Calculated properties

tetragonal CuNi₂O₄ (I4₁/amd) by HSE06 → max. atomic moment 0.88 μ_B, μ0M 0.17 T
tetragonal WMn₃Ni₁₂ (P4/mmm) by r2SCAN (remark: the magnetic order is undecided) → max. atomic moment 3.65 μ_B, μ0M 0.00 T, spin polarization ratio at the Fermi energy (absolute value) 0.00 %, energy of the lowest non-ferromagnetic order relative to the ferromagnetic state -2 meV per magnetic atom
rhombohedral GaVF₆ (R3̄) by r2SCAN+rVV10 (remark: the magnetic order is undecided) → max. atomic moment 1.54 μ_B, μ0M 0.25 T, energy of the lowest non-ferromagnetic order relative to the ferromagnetic state 0.0 meV per magnetic atom
tetragonal GaCr₈Ti₇F₄₈ (I4/mmm) by r2SCAN+U (remark: the magnetic order is undecided) → max. atomic moment 3.08 μ_B, μ0M 0.37 T, spin polarization ratio at the Fermi energy (absolute value) 100 %, energy of the lowest non-ferromagnetic order relative to the ferromagnetic state 0.0 meV per magnetic atom
In3VO6 (Ia-3) by r2SCAN → max. atomic moment 1.55 μ_B, μ0M 0.00 T
orthorhombic Li₂MnSiO₄ (Pmn2₁) by r2SCAN → max. atomic moment 4.02 μ_B, μ0M 0.00 T, energy of the lowest non-ferromagnetic order relative to the ferromagnetic state -9 meV per magnetic atom
Ca7Ce8Re8AgH48 (F-43m) by r2SCAN (remark: the magnetic order is undecided) → max. atomic moment 0.86 μ_B, μ0M 0.10 T, energy of the lowest non-ferromagnetic order relative to the ferromagnetic state 1 meV per magnetic atom
Dy3Co3Cu (Cmcm) by r2SCAN (remark: 4f moments left out) → max. atomic moment 1.44 μ_B, μ0M 0.00 T, spin polarization ratio at the Fermi energy (absolute value) 0.00 %, energy of the lowest non-ferromagnetic order relative to the ferromagnetic state -46 meV per magnetic atom
orthorhombic Ba₄FePaO₈ (Cmmm) by r2SCAN → max. atomic moment 3.93 μ_B, μ0M 0.00 T, energy of the lowest non-ferromagnetic order relative to the ferromagnetic state -3 meV per magnetic atom
monoclinic La₅V₂O₁₂ (C2) by r2SCAN+U (remark: the magnetic order is undecided) → max. atomic moment 0.75 μ_B, μ0M 0.04 T, energy of the lowest non-ferromagnetic order relative to the ferromagnetic state 0.0 meV per magnetic atom
cubic Fe₁₁Si₅ (Pm3̄m) by r2SCAN (remark: the magnetic order is undecided) → max. atomic moment 2.81 μ_B, μ0M 1.09 T, spin polarization ratio at the Fermi energy (absolute value) 39 %, energy of the lowest non-ferromagnetic order relative to the ferromagnetic state 14 meV per magnetic atom
tetragonal Ba₂₄Ge₇MoO₄₀ (I4̄m2) by r2SCANh (remark: the magnetic order is undecided) → max. atomic moment 0.85 μ_B, μ0M 0.02 T
CuMg2V2O8 (P21/c) by r2SCAN+U+rVV10 (remark: the magnetic order is undecided) → max. atomic moment 0.71 μ_B, μ0M 0.08 T, energy of the lowest non-ferromagnetic order relative to the ferromagnetic state 0.0 meV per magnetic atom
rhombohedral Mn₃WO₆ (R3̄) by r2SCAN+rVV10 → max. atomic moment 4.02 μ_B, μ0M 0.00 T, energy of the lowest non-ferromagnetic order relative to the ferromagnetic state -37 meV per magnetic atom; vs measured: Mn3WO6 (Ni3TeO6-type, R3): ordered moment 4.2 μB (for Mn, 5 K, neutron powder diffraction)
MnRh3 (Pm-3m) by r2SCAN+rVV10 → max. atomic moment 3.67 μ_B, μ0M 0.00 T, spin polarization ratio at the Fermi energy (absolute value) 0.00 %, energy of the lowest non-ferromagnetic order relative to the ferromagnetic state -129 meV per magnetic atom
triclinic VS₄I (P1̄) by r2SCAN → max. atomic moment 0.74 μ_B, μ0M 0.00 T, spin polarization ratio at the Fermi energy (absolute value) 0.00 %, energy of the lowest non-ferromagnetic order relative to the ferromagnetic state -39 meV per magnetic atom
tetragonal Mg₄PdIn₈Sn₃As₁₆ (I4̄m2) by r2SCAN → max. atomic moment 0.17 μ_B, μ0M 0.00 T, spin polarization ratio at the Fermi energy (absolute value) 0.00 %, energy of the lowest non-ferromagnetic order relative to the ferromagnetic state -4 meV per magnetic atom
pyrochlore-type PbTcO₃ by r2SCAN → max. atomic moment 1.46 μ_B, μ0M 0.42 T, spin polarization ratio at the Fermi energy (absolute value) 96 %, energy of the lowest non-ferromagnetic order relative to the ferromagnetic state 10 meV per magnetic atom
orthorhombic CaInCrS₄ (Imma) by r2SCAN → max. atomic moment 2.82 μ_B, μ0M 0.00 T, energy of the lowest non-ferromagnetic order relative to the ferromagnetic state -7 meV per magnetic atom
tetragonal V₅Ge₃ (I4/mcm) by r2SCAN → max. atomic moment 1.05 μ_B, μ0M 0.00 T, spin polarization ratio at the Fermi energy (absolute value) 0.00 %, energy of the lowest non-ferromagnetic order relative to the ferromagnetic state -20 meV per magnetic atom
tetragonal Ba₃Ir₂O₇ (I4/mmm) by r2SCAN → max. atomic moment 0.36 μ_B, μ0M 0.00 T, spin polarization ratio at the Fermi energy (absolute value) 0.00 %, energy of the lowest non-ferromagnetic order relative to the ferromagnetic state -6 meV per magnetic atom
monoclinic Y₂RhSi₂ (C2/m) by r2SCAN → max. atomic moment 0.17 μ_B, μ0M 0.07 T, spin polarization ratio at the Fermi energy (absolute value) 29 %
cubic Co₂GeO₄ (Fd3̄m) by HSE06 (remark: the magnetic order is undecided) → max. atomic moment 2.63 μ_B, μ0M 0.97 T, energy of the lowest non-ferromagnetic order relative to the ferromagnetic state 3 meV per magnetic atom; vs measured: ordered moment 3.2 μB (cubic, for Co, 4.2 K)
CaLa4N4 (I4/m) by r2SCAN (remark: the magnetic order is undecided) → max. atomic moment 0.05 μ_B, μ0M 0.06 T, spin polarization ratio at the Fermi energy (absolute value) 4 %
triclinic BiRuO₅ (P1) by r2SCAN+rVV10 → max. atomic moment 0.43 μ_B, μ0M 0.00 T, energy of the lowest non-ferromagnetic order relative to the ferromagnetic state -2 meV per magnetic atom
monoclinic Sr₇Cu₈MgO₁₆ (C2/m) by r2SCAN+U → max. atomic moment 0.54 μ_B, μ0M 0.00 T
orthorhombic Co₂RuPb₃ (Pmma) by r2SCAN → max. atomic moment 1.89 μ_B, μ0M 0.42 T, spin polarization ratio at the Fermi energy (absolute value) 29 %, energy of the lowest non-ferromagnetic order relative to the ferromagnetic state 26 meV per magnetic atom
FeGa4Al (I4/mcm) by r2SCAN → max. atomic moment 1.74 μ_B, μ0M 0.21 T, spin polarization ratio at the Fermi energy (absolute value) 34 %, energy of the lowest non-ferromagnetic order relative to the ferromagnetic state 48 meV per magnetic atom
orthorhombic Tm₆Fe₂Tl (Immm) by r2SCAN (remark: 4f moments left out) → max. atomic moment 2.29 μ_B, μ0M 0.12 T, spin polarization ratio at the Fermi energy (absolute value) 13 %, energy of the lowest non-ferromagnetic order relative to the ferromagnetic state 9 meV per magnetic atom
orthorhombic NbCo₄₇Ga₁₆ (Fmm2) by r2SCAN → max. atomic moment 2.19 μ_B, μ0M 1.23 T, spin polarization ratio at the Fermi energy (absolute value) 48 %, energy of the lowest non-ferromagnetic order relative to the ferromagnetic state 32 meV per magnetic atom
monoclinic YFe₁₀Si₂ (C2/m) by r2SCAN → max. atomic moment 2.79 μ_B, μ0M 1.68 T, spin polarization ratio at the Fermi energy (absolute value) 34 %, energy of the lowest non-ferromagnetic order relative to the ferromagnetic state 145 meV per magnetic atom; vs measured: YFe10Si2 (ThMn12 type, I4/mmm): saturation moment per atom 1.082 μB (77 K)
hexagonal GdZrNi₂As₂ (P6₃/mmc) by r2SCAN (remark: the magnetic order is undecided) → max. atomic moment 7.04 μ_B, μ0M 0.00 T, spin polarization ratio at the Fermi energy (absolute value) 0.00 %, energy of the lowest non-ferromagnetic order relative to the ferromagnetic state -2 meV per magnetic atom